First-principles data

Formula  Space group  measured  Method  Calculated E_gap [eV]
monoclinic Ti3SnO8  P2  -  HSE06 hybrid DFT  4.0
tetragonal Hf2TiN3  I4/mmm  -  r2SCAN meta-GGA  0.0
Mg4CdSe5  R3m  -  GW (G₀W₀@r2SCAN)  3.2
wurtzite-stannite Li2CdGeS4  -  optical gap 3.1 eV (at an unstated temperature, by diffuse reflectance)  HSE06 hybrid DFT  3.5
rhombohedral ScAsO3  R3m  -  HSE06 hybrid DFT  5.7
triclinic AsS5Br  P1  -  HSE06 hybrid DFT  2.9
cubic Cs2Pb2O3  I2_13  -  HSE06 hybrid DFT  2.5
SrZrSe3  Pnma  -  HSE06 hybrid DFT  0.8